Calculations on a (110)-oriented surface of titanium osmium silicide TiOsSi (No. 46) with DFT-r2SCAN yield a surface energy σ of 2.6 J/m^2.
Calculations on Hg3S2F2 (No. 199) with r²SCAN+rVV10 yield a G-modulus of 11 GPa and a Young modulus of 30 GPa.
When BiHg4S2Cl5 (P21) is measured, the band gap is 2.52 eV (powder, diffuse reflectance). With DFT-HSE06, we obtain for BiHg4S2Cl5 (P21) a computed band gap of 3.3 eV.
With the study of a defect (r²SCAN, against HSE06's band edges), we obtain for interstitial O (O_i) in wurtz-stannite Ag2CdSiS4 a mid-gap defect formation energy in the most favourable chemical-potential limit of 2.40 eV and a formation energy of the interstitial with the Fermi level at midgap, referenced to the pure element of -0.88 eV.
Calculations on La32N31S (No. 221) with DFT-r2SCAN yield a calculated density of 6.76 g cm⁻³, a ΔE vs. competing phases of 16 meV/atom, a cohesive energy per atom of 5.88 eV atom⁻¹ and a DOS at EF of 0.08 per eV per atom.
With DFT-r2SCAN, we obtain for the zirconium niobium boride ZrNb2B4 (No. 71) a calculated density of 6.96 g cm⁻³, a ΔE vs. competing phases of 24 meV/atom, a cohesive energy per atom of 7.11 eV atom⁻¹ and a DOS at EF of 0.15 per eV per atom.
Calculations on Pb5Ta3O12F (P63/m) with DFT-r2SCAN yield a formation enthalpy of -2.2 eV atom⁻¹.
Calculations on ScHf36Si17C18 (No. 187) with DFT-r2SCAN yield a G-modulus of 113 GPa and a Young modulus of 276 GPa.
Calculations on Ba2AgO2Br2 (No. 139) with r²SCAN+rVV10 yield a G-modulus of 30 GPa and a Young modulus of 76 GPa.
With r²SCAN+rVV10, we obtain for a (0001)-oriented surface of mercury gallium selenide HgGa2Se2 (No. 166) an electron affinity Eea calculated with a semilocal XC functional of 4.13 eV and an ionization energy (IE) calculated with a semilocal XC functional of 5.47 eV.
Calculations on interstitial Al (Al_i) in calcium zirconium oxide Ca2Zr3O8 (No. 12) with DFT-r2SCAN (remark: with the framework broken) yield an interstitial aluminum binding energy of -3.03 eV.
Calculations on a (101)-oriented surface of magnesium zinc oxide MgZn4O5 (No. 119) with r²SCAN+rVV10 (remark: may be polar) yield a surface energy σ of 1.6 J/m^2.
Calculations on a (201)-oriented surface of L10 FeAu with DFT-r2SCAN yield a surface energy σ of 1.4 J/m^2.
Measurements on CuGaS2 (I-42d) find an electronic permittivity of 6.15 (298 K). Calculations on chalcopyrite copper gallium sulfide (No. 122) with DFT-r2SCAN yield an ε∞ (r2SCAN) of 7.41.
Calculations on a (310)-oriented surface of yttrium thorium nitride Y4ThN5 (No. 87) with r²SCAN+rVV10 yield a work function φ of 1.7 eV.
With DFT-r2SCAN, we obtain for a (012)-oriented surface of iron nickel copper germanide FeNiCuGe2 (No. 51) a surface energy σ of 1.5 J/m^2.
Calculations on the barium cobalt niobium oxide Ba8CoNb7O28 (No. 8) with HSEsol yield a volume per atom of 20 Å³ per atom.
With the study of a defect (r²SCAN, against HSE06's band edges), we obtain for interstitial P (P_i) in α-zirconium tungstate a mid-gap defect formation energy in the most favourable chemical-potential limit of 1.65 eV and a formation energy of the interstitial with the Fermi level at midgap, referenced to the pure element of -1.48 eV.
Calculations on LuSc16In15O48 (R3) with r²SCANh yield a net magnetic moment μ of 0.0 Bohr magnetons per atom.
With r²SCAN+rVV10, we obtain for the (101) surface of La5RhBi2 (Pnma) a surface energy σ of 0.9 J/m^2.
Calculations on the (110) surface of MgB12 (Fm-3m) with DFT-r2SCAN (remark: perhaps lowered by a distortion) yield a surface energy σ of 3.0 J/m^2.
With r²SCAN+rVV10, we obtain for a (131)-oriented surface of Sc6GaTe3S2 (No. 12) a work function φ of 3.5 eV.
With DFT-HSE06, we obtain for the gallium tin telluride Ga2SnTe4 (No. 82) a p-type Fermi surface complexity factor calculated with the HSE06 hybrid functional of 7.5, a mh* in the lightest direction (HSE06) of 0.32 m_e, a mh* in the heaviest direction (HSE06) of 2.38 m_e, a HSE06 minimum direct VB1–VB2 splitting near the VBM of 0.62 eV, an assured hole complexity factor calculated with the HSE06 hybrid functional of 7.5 and an assured m*_DOS,h (HSE06) of 1.71 m_e.
With HSE06 with spin-orbit coupling, we obtain for the strontium lanthanum bismuth oxide Sr2LaBiO6 (No. 14) a computed band gap of 3.5 eV.
Calculations on the lanthanum gold nitride La3AuN (No. 62) with DFT-r2SCAN yield a net magnetic moment μ of 0.0 Bohr magnetons per atom.
Calculations on ScS (P63/mmc) with DFT-PBEsol yield a G-modulus of 66 GPa and a Young modulus of 165 GPa.
With DFT-r2SCAN, we obtain for a (310)-oriented surface of Hf-Zr-Tc compound HfZrTc2 (No. 225) a work function φ of 3.7 eV.
With r²SCAN+rVV10, we obtain for a (0001)-oriented surface of indium tin selenide InSnSe (No. 166) a work function φ of 4.8 eV.
With DFT-r2SCAN, we obtain for Pb6IrO12 (R-3) an elongation ratio of the Wulff shape of 1.07, a flatness of the Wulff construction of 1, an area fraction of the dominant facet family in the Wulff shape of 70 %, a weighted surface energy of the Wulff shape of 0.339 J/m^2, a formation energy of a 5-nanometer particle of -0.958 eV atom⁻¹ and an ECS sphericity of 0.89.
Calculations on Sc2H3As3O9 (No. 62) with DFT-r2SCAN yield a net magnetic moment μ of 0.0 Bohr magnetons per atom.
With DFT-r2SCAN, we obtain for the lanthanum bismuth oxide La3BiO6 (No. 148) a formation enthalpy of -3.1 eV atom⁻¹.
Calculations on the (0001) surface of HfNCl (R-3m) with the study of adsorption in HSE06+D4 (starting from r²SCAN+rVV10's structures) yield a HSE06+D4 adsorption energy of hydrogen of 2.24 eV.